| formula | symmetry | case | method | remark | result | experiment |
|---|---|---|---|---|---|---|
| Mo2SeTe3 | C2/m | - | rMS-RPBEl | - | electron band mass 0.57 m_0 | - |
| Li2HgBr4 | I-4 | - | HSE | - | bulk modulus 11 GPa | - |
| V4AlSe8 | F-43m | neutral native Se interstitial (Se_i), 26-atom host supercell | HSE12s | - | total spin moment per cell 14 Bohr magnetons; largest single-site spin moment (m_max) 1.993 Bohr magnetons | - |
| LaSc3Zn4 | P4/mmm | substitutional Ta impurity at the Sc site (TaSc) (site 2 of 3), 1/12 substitution | HSE | - | average DOS within approximately ±0.4 eV of the Fermi level 0.615 states/eV per atom | - |
| Sn5Se4 | P21/c | neutral Sn vacancy (next to 3 Se and 3 Sn), 36-atom cell, Sn-rich | rVV10 | doubtful: it includes the strain energy of another functional's geometry | defect formation energy 0.6 eV | - |
| Cu3Au-type MnPt3 | - | (3 1 1) slab, 3.5 Å thick film | GGA-PBEsol | - | surface energy per unit area 2.3 J m⁻² | - |
| HfV3N4 | Pm-3m | - | r²SCAN | doubtful: the cell and its end members may not have kept one structure | mixing energy relative to HfN and VN in the Fm-3m structure 66.40 meV/atom | - |
| YbBr2 | Pnnm | (010) surface, 6.8 Å film | HSE | 4f levels left out | conduction band minimum below the vacuum level 2.5 eV | - |
| Ti2MoAl | P4/mmm | (1 1 0) slab, 13.7 Å thick film | HSE | - | electron work function 4.6 eV | - |
| Sc6PTe3Se2 | C2/m | neutral antisite Te on the Se sublattice (TeSe), 36 atoms per supercell, pure elements as reference | GGA-PBEsol | - | defect formation energy 1.2 eV | - |
| Ta2TiC2Si | I4mm | neutral Si vacancy (VSi), 30-atom host supercell | r²SCAN | - | average DOS within approximately ±0.4 eV of the Fermi level 0.374 states/eV per atom | - |
| Ba2Au6ZnGa | R-3m | Cd substituting for Ga, 1 in 4 | PET-MAD-S 1.6 (machine-learned potential) | - | energy of substitution 1.0 eV | - |
| In4PAs3 | R-3m | (11-20) slab, 4.0 Å thick film | r²SCAN | - | electron work function 4.7 eV | - |
| Y2ZnAl | P4/mmm | (1 1 0) slab, 10.0 Å thick film | WC | - | electron work function 2.9 eV | - |
| Sc4ZrAg5 | P4/mmm | (110) surface, 7.1 Å film | r²SCAN | - | electron work function 3.6 eV | - |
| ScNi2Cu4 | I4/mmm | (1 0 1) slab, 7.4 Å thick film | r²SCAN | - | average DOS within approximately ±0.2 eV of the Fermi level 0.641 states/eV per atom | - |
| La5Sn3Br | P63/mcm | neutral La vacancy (VLa) (7-fold site), 36-atom host supercell | r2SCAN+rVV10 | - | average DOS within approximately ±0.4 eV of the Fermi level 0.691 states/eV per atom | - |
| TaMoO4 | Cmmm | (100) surface, 10.4 Å film | GGA-PBEsol | - | surface energy per unit area 1.1 J m⁻² | - |
| Pt2Cu5Ge | Pbam | substitutional Pd impurity at the Pt site (PdPt), 1/8 substitution | PET-OMAD-S (machine-learned potential) | - | energy of substitution 0.1 eV | - |
| HfSnS2Te2 | P3m1 | substitutional Bi impurity at the Te site (BiTe) (site 4 of 4), 1/12 substitution | r2SCAN+D3(BJ)+SOC | doubtful: it includes the strain energy of another functional's geometry | energy of substitution 1.6 eV | - |
| NaAuC2 | P4/mmm | (110) surface, 10.5 Å film | GGA-PBEsol | - | conduction band minimum below the vacuum level 4.1 eV | - |
| TaWV2C4 | P2/m | - | r²SCAN | - | average DOS within approximately ±0.4 eV of the Fermi level 0.482 states/eV per atom | - |
| Hf3ZrPd4Ge4 | Cm | - | r²SCAN | - | crystallographic density D_x 10.61 g/cc; average nearest-neighbor distance 2.613 Å; lattice parameter a 15.21 Å; b lattice parameter 4.275 Å; unit-cell edge length c 7.401 Å; conventional unit-cell parameter β 119.1 deg | - |
| TaPt2S2Se4 | P3m1 | neutral antisite S on the Se sublattice (SSe) (site 2 of 4), 36-atom host supercell | r2SCAN+D3(BJ) | - | average nearest-neighbor outward relaxation at the defect site -0.052 Å; maximum host-atom displacement 0.058 Å | - |
| LaYTe2O2 | Aea2 | - | SevenNet-0 (machine-learned potential) | - | bulk modulus 85 GPa | - |
| NaC | Immm | (0 1 0) slab, 13.5 Å thick film | HSE12 | - | calculated E_g^dir 4.800 eV | - |
| CrPt2Ni | P4/mmm | - | r²SCAN | - | E_form -0.3 eV/atom | - |
| Y5Co2Cu | Fmmm | neutral antisite Cu on the Co sublattice (CuCo), 32 atoms per supercell, pure elements as reference | PET-OMat-S (machine-learned potential) | - | defect formation energy 0.2 eV | - |
| Fe3Al2Si3 | P-1 | substitutional Ga impurity at the Al site (GaAl) (15-fold site), 1/8 substitution | RS-DDH | - | calculated maximum gap around the Fermi energy 0.601 eV; calculated E_LUMO − E_HOMO 0.601 eV | undoped Fe3Al2Si3 (P-1): band gap = 0.18 eV (polycrystal, Arrhenius plot of resistivity) |
| CrIr | Pmma | (1 0 0) slab, 12.5 Å thick film | r²SCAN | - | average DOS within approximately ±0.2 eV of the Fermi level 0.827 states/eV per atom | - |
| FeRh4Si2 | R-3m | - | SOGGA | doubtful: it includes the strain energy of another functional's geometry | E_form -0.6 eV/atom | - |
| NaNiO2 | Pmmn | (1 0 0) slab, 7.0 Å thick film | GGA-PBEsol | - | average DOS within approximately ±0.2 eV of the Fermi level 0.660 states/eV per atom; spin polarization near E_F -55.22 %; largest single-site spin moment (m_max) 1.385 Bohr magnetons | - |